Computed values

Crystal	Space group	Case	Theory	Remark	Result	expt.
FeLiP	P4/nmm, No. 129	-	r2SCAN meta-GGA	-	unit cell dimension a 3.672 Å; unit-cell edge length c 5.836 Å; ρ 3.958 g/cc; average nearest-neighbor distance ⟨d_NN⟩ 2.333 Å	a = 3.696 Å (single crystal)
MgZn4S4Se	R3m	-	DFT-LDA	-	unit cell dimension a 3.825 Å; unit-cell edge length c 47.09 Å; ρ 4.118 g/cc; average nearest-neighbor distance ⟨d_NN⟩ 2.320 Å; min. Zn–1NN distance 2.295 Å; longest Zn–neighbour distance in the first coordination sphere 2.411 Å	-
ordered ZnS0.625Se0.375	P3m1, No. 156	-1% biaxial strain in the (0001) plane	r2SCAN meta-GGA	-	unit cell dimension a 3.841 Å; unit-cell edge length c 25.59 Å; ρ 4.676 g/cc; average nearest-neighbor distance ⟨d_NN⟩ 2.350 Å; min. Zn–1NN distance 2.321 Å; longest Zn–neighbour distance in the first coordination sphere 2.453 Å	-
SnGeSiO6	P2, No. 3	-	GGA-PBE	-	unit cell dimension a 5.420 Å; cell parameter along the b axis 6.054 Å; unit-cell edge length c 5.548 Å; ρ 3.271 g/cc; average nearest-neighbor distance ⟨d_NN⟩ 1.712 Å; cell angle beta (conventional cell) 118.4 °	-
WHfAg2S6	R3, No. 146	-	GGA-PBE	-	unit cell dimension a 6.447 Å; unit-cell edge length c 17.13 Å; ρ 6.223 g/cc; average nearest-neighbor distance ⟨d_NN⟩ 2.391 Å	-
MoHfLi2O6	C2, No. 5	-1.6% biaxial strain in the (010) plane	GGA-PBE	-	unit cell dimension a 5.016 Å; cell parameter along the b axis 9.866 Å; unit-cell edge length c 5.045 Å; ρ 5.205 g/cc; average nearest-neighbor distance ⟨d_NN⟩ 1.949 Å; min. Hf–1NN distance 2.026 Å	-
AuLiSe	P6_3/mmc, No. 194	-	GGA-PBEsol	-	unit cell dimension a 4.354 Å; unit-cell edge length c 7.109 Å; ρ 8.050 g/cc; average nearest-neighbor distance ⟨d_NN⟩ 2.702 Å	-
Ti5C2N3	R-3m, No. 166	-2% biaxial strain in the (0001) plane	GGA-PBEsol	-	unit cell dimension a 2.938 Å; unit-cell edge length c 37.17 Å; ρ 5.475 g/cc; average nearest-neighbor distance ⟨d_NN⟩ 2.088 Å; min. Ti–1NN distance 2.081 Å; longest Ti–neighbour distance in the first coordination sphere 2.123 Å	-
AuLa4LiO8	Cmmm, No. 65	-	GGA-PBEsol	-	unit cell dimension a 5.714 Å; cell parameter along the b axis 12.37 Å; unit-cell edge length c 5.714 Å; ρ 7.298 g/cc; average nearest-neighbor distance ⟨d_NN⟩ 2.219 Å; min. Au–1NN distance 2.008 Å	a = 5.762, b = 12.466, c = 5.768 Å (diffraction, on the paper's own axes)
InAl4P5	R3m	-0.5% uniaxial strain along [0001]	GGA-PBEsol	-	unit cell dimension a 3.929 Å; unit-cell edge length c 47.87 Å; ρ 2.940 g/cc; average nearest-neighbor distance ⟨d_NN⟩ 2.374 Å; min. In–1NN distance 2.473 Å; longest In–neighbour distance in the first coordination sphere 2.532 Å	-
ordered In0.25Ga0.75Se0.75S0.25	P3m1, No. 156	+1% biaxial strain in the (0001) plane	PBE+D3(BJ)	-	unit cell dimension a 3.826 Å; unit-cell edge length c 15.88 Å; ρ 4.892 g/cc; average nearest-neighbor distance ⟨d_NN⟩ 2.498 Å; min. In–1NN distance 2.616 Å; longest In–neighbour distance in the first coordination sphere 2.619 Å	-
Mo3ReS5Se3	P3m1	+0.8% biaxial strain in the (0001) plane	PBE+D3(BJ)	-	unit cell dimension a 3.237 Å; unit-cell edge length c 24.31 Å; ρ 6.558 g/cc; average nearest-neighbor distance ⟨d_NN⟩ 2.435 Å; min. S–1NN distance 2.389 Å; longest S–neighbour distance in the first coordination sphere 2.410 Å	-
ordered W0.25Mo0.75O3	Pm, No. 6	+1% uniaxial strain along [100]	rVV10	-	unit cell dimension a 3.946 Å; cell parameter along the b axis 3.724 Å; unit-cell edge length c 14.09 Å; ρ 5.322 g/cc; average nearest-neighbor distance ⟨d_NN⟩ 1.783 Å; min. O–1NN distance 1.689 Å	-
MoW2O9	Cmmm, No. 65	-	GGA-PBEsol	-	unit cell dimension a 7.393 Å; cell parameter along the b axis 12.77 Å; unit-cell edge length c 3.796 Å; ρ 5.629 g/cc; average nearest-neighbor distance ⟨d_NN⟩ 1.898 Å	-
NbEu2Li3C4	C2/c, No. 15	-	PBE+U	-	unit cell dimension a 11.99 Å; cell parameter along the b axis 5.605 Å; unit-cell edge length c 9.720 Å; cell angle beta (conventional cell) 114.4 °	-
Ti2CSi	R-3m, No. 166	+1.6% biaxial strain in the (0001) plane	GGA-PBEsol	-	unit cell dimension a 3.075 Å; unit-cell edge length c 19.11 Å; ρ 4.325 g/cc; average nearest-neighbor distance ⟨d_NN⟩ 2.262 Å; min. Si–1NN distance 2.699 Å; longest Si–neighbour distance in the first coordination sphere 3.075 Å	-
Li5AuCl6	R3, No. 146	+1.2% uniaxial strain along [0001]	GGA-PBE	-	unit cell dimension a 6.806 Å; unit-cell edge length c 19.68 Å; ρ 2.803 g/cc; average nearest-neighbor distance ⟨d_NN⟩ 2.395 Å; min. Cl–1NN distance 2.380 Å; longest Cl–neighbour distance in the first coordination sphere 2.642 Å	-
orthorhombic germanium(II) sulfide	Pnma, No. 62	+1.2% biaxial strain in the (100) plane	rev-vdW-DF2	-	unit cell dimension a 10.55 Å; cell parameter along the b axis 3.732 Å; unit-cell edge length c 4.331 Å; ρ 4.080 g/cc; average nearest-neighbor distance ⟨d_NN⟩ 2.455 Å; min. S–1NN distance 2.455 Å	GeS (orthorhombic layered, Pnma): a = 10.494, b = 3.642, c = 4.305 Å (single crystal, 300 K, single-crystal XRD, on the paper's own axes); unstrained GeS (orthorhombic, Pnma): density = 4.24 g/cm³
CuCoRu2	Pmmm, No. 47	-	GGA-PBEsol	doubtful	unit cell dimension a 2.565 Å; cell parameter along the b axis 3.672 Å; unit-cell edge length c 5.133 Å; ρ 11.15 g/cc; average nearest-neighbor distance ⟨d_NN⟩ 2.533 Å; min. Co–1NN distance 2.565 Å	-
Ti2HfSiO8	C2/m, No. 12	-	GGA-PBE	-	unit cell dimension a 9.060 Å; cell parameter along the b axis 5.986 Å; unit-cell edge length c 4.619 Å; ρ 5.706 g/cc; average nearest-neighbor distance ⟨d_NN⟩ 1.882 Å; cell angle beta (conventional cell) 91.07 °	-
Sn4Cu3Au	P2/m, No. 10	-	GGA-PBE	-	unit cell dimension a 5.222 Å; cell parameter along the b axis 4.276 Å; unit-cell edge length c 7.348 Å; ρ 8.728 g/cc; average nearest-neighbor distance ⟨d_NN⟩ 2.664 Å; cell angle beta (conventional cell) 90.27 °	-
CuNiCo	P3m1, No. 156	-3% uniaxial strain along [1-100]	GGA-PBE	-	unit cell dimension a 2.458 Å; unit-cell edge length c 6.235 Å; ρ 9.027 g/cc; average nearest-neighbor distance ⟨d_NN⟩ 2.457 Å; min. Cu–1NN distance 2.458 Å; longest Cu–neighbour distance in the first coordination sphere 2.576 Å	-
TlI	Fm-3m	-	GGA-PBE	-	unit cell dimension a 7.109 Å; ρ 6.124 g/cc; average nearest-neighbor distance ⟨d_NN⟩ 3.555 Å	TlI (yellow rhombic, Cmcm): density = 7.1 g/cm³
ZnMg2O3	I4/mmm, No. 139	-	GGA-PBEsol	-	unit cell dimension a 2.996 Å; unit-cell edge length c 12.68 Å; ρ 4.728 g/cc; average nearest-neighbor distance ⟨d_NN⟩ 2.105 Å; min. Zn–1NN distance 2.119 Å; longest Zn–neighbour distance in the first coordination sphere 2.132 Å	-